| crystal | space group | case | experiment | functional | remark | result |
|---|---|---|---|---|---|---|
| BiLiO2 | Ibam | - | volume = 14.51 Å³/atom (diffraction) | DFT (r2SCAN) | - | volume 15 Å³/atom |
| Cd3CsLiTe4 | Cm | - | - | DFT (r2SCAN) | - | density 5.25 g/cm³; energy above competing phases 38 meV/atom; cohesive energy 2.43 eV/atom |
| Br5CsSr2 | I4/mcm | - | - | DD-RSH-CAM with spin-orbit coupling | - | computed band gap 7.2 eV |
| Lu2BeTiO6 | Pc | - | - | r2SCANh | - | volume 10 Å³/atom |
| Sr2BN2I | P-6m2 | - | - | r2SCAN+rVV10, averaged at 300 K | - | mean hole mass 6.34 mₑ |
| C2CuKN2 | C2/m | - | C2CuKN2 (P21/c): density = 2.38 g/cm³ | DFT (r2SCAN) | - | density 2.07 g/cm³; energy above competing phases 168 meV/atom; cohesive energy 5.01 eV/atom |
| Fe9Ge3O16 | C2 | - | - | DFT (r2SCAN) | - | volume 10 Å³/atom |
| Fe2SbO6 | C2 | - | - | r2SCAN+U | - | largest atomic moment 3.98 μB; magnetisation 0.12 T; lead of parallel spins over the best other order -83.6 meV per magnetic atom |
| cesium chromium trichloride | Cc | - | CsCrCl3 (P63mc): volume = 28.38 Å³/atom (diffraction) | r2SCAN+U+rVV10 | - | volume 27 Å³/atom |
| lutetium tantalate | I41md | - | - | r2SCANh | - | net magnetic moment 0.0 μB/atom |
| CuEuIr | Imma | - | - | the Hubbard-I limit (on PBEsol, with multiplets scaled to measurement) | - | f ion's valence in the Hubbard-I limit 3; energy to bring an electron from the filled bands into the f shell, in the Hubbard-I limit 0.0 eV |
| GaPt | P63/mmc | - | - | DFT (r2SCAN) | - | net magnetic moment 0.0 μB/atom |
| KCd4P3 | R-3m | - | - | DFT (r2SCAN) | - | net magnetic moment 0.0 μB/atom |
| BaV2Sb2 | I4/mmm | - | - | r2SCAN+rVV10 | - | formation energy -0.5 eV/atom |
| Al3Fe2Li3Mn4 | P-3m1 | - | - | DFT (r2SCAN) | - | net magnetic moment 0.0 μB/atom |
| GeI2La2 | P-3m1 | - | - | hybrid DFT (HSE06) | - | computed band gap 0.7 eV |
| AsAuN3Ta5 | P3m1 | - | - | DFT (r2SCAN) | - | formation energy -0.7 eV/atom |
| molybdenum oxytetrachloride | P-1 | - | - | r2SCAN+rVV10 | - | density 2.96 g/cm³; energy above competing phases 7 meV/atom; cohesive energy 3.65 eV/atom |
| AuNV3 | Pm-3m | - | - | DFT (r2SCAN) | - | net magnetic moment 0.0 μB/atom |
| InSn2I4Cl | Fmm2 | gap: HSE06, wavelength: 589, thickness: 500 | - | r2SCAN+rVV10 with independent particles and HSE06's gap, at long wavelengths | - | long-wave refractive index by independent particles 2.67; long-wave birefringence by independent particles 0.155 |
| ordered Cs0.5Na0.5Sn | P21/c | - | - | DFT (r2SCAN) | - | formation energy -0.3 eV/atom |
| rock-salt MnTe | Fm-3m | - | MnTe (NiAs type, P63/mmc): band gap = 1.3 eV | r2SCAN+rVV10 | - | computed band gap 0.6 eV |
| NbTcO4 | I41md | - | - | a study of an altermagnet's splitting in HSE06 (with r2SCAN's k-mesh correction) | from a coarse k-mesh | mean altermagnetic splitting in HSE06 0.138 eV |
| C36ClF5Rb6 | Pm | - | - | r2SCAN+rVV10 | - | volume 13 Å³/atom |